{"compound": "PtRhRuZr", "space_group": "Pmmm, orthorhombic", "method": "r²SCAN", "average volume per atom [Å3/atom]": 15}
{"compound": "Ni9WSc2", "space_group": "P4/mmm, tetragonal", "method": "r²SCAN", "average volume per atom [Å3/atom]": 12}
{"compound": "Cu2S", "space_group": "Imm2", "method": "r²SCAN", "average volume per atom [Å3/atom]": 15, "experimental value": "Cu2S (P43212): volume 15.02 Å³/atom (diffraction)"}
{"compound": "NpPbNa2I8", "space_group": "P2/m, monoclinic", "method": "r2SCAN+U", "average volume per atom [Å3/atom]": 43}
{"compound": "AgMg3Y", "space_group": "P2_1/m, monoclinic", "method": "r²SCAN", "average volume per atom [Å3/atom]": 23}
{"compound": "CuRb2Cl7", "space_group": "I4/mmm, tetragonal", "method": "r2SCAN+rVV10", "average volume per atom [Å3/atom]": 27}
{"compound": "V3RuRh2", "space_group": "Cmmm", "method": "r²SCAN", "average volume per atom [Å3/atom]": 14}
{"compound": "PdCu2AgCl8", "space_group": "P2/m, monoclinic", "method": "r2SCAN+rVV10", "average volume per atom [Å3/atom]": 22}
{"compound": "RhYC2", "space_group": "Amm2, orthorhombic", "method": "r²SCAN", "average volume per atom [Å3/atom]": 13}
{"compound": "In3Pt2Gd3", "space_group": "P-62m, hexagonal", "method": "r²SCAN", "average volume per atom [Å3/atom]": 24}
{"compound": "Sr2Pd4CuSi3", "space_group": "P-4m2", "method": "r²SCAN", "average volume per atom [Å3/atom]": 18}
{"compound": "La3Mg4Ge4", "space_group": "Immm", "method": "r²SCAN", "average volume per atom [Å3/atom]": 24}
{"compound": "Ce2NpZrN6", "space_group": "P21/c", "method": "r²SCAN", "average volume per atom [Å3/atom]": 14}
{"compound": "ZnPdLa3", "space_group": "C2/m, monoclinic", "method": "r²SCAN", "average volume per atom [Å3/atom]": 27}
{"compound": "AlCuPd2", "space_group": "Fm-3m, cubic", "method": "r²SCAN", "average volume per atom [Å3/atom]": 14}
{"compound": "TlMgVCl6", "space_group": "C2/c", "method": "r2SCAN+U+rVV10", "average volume per atom [Å3/atom]": 27}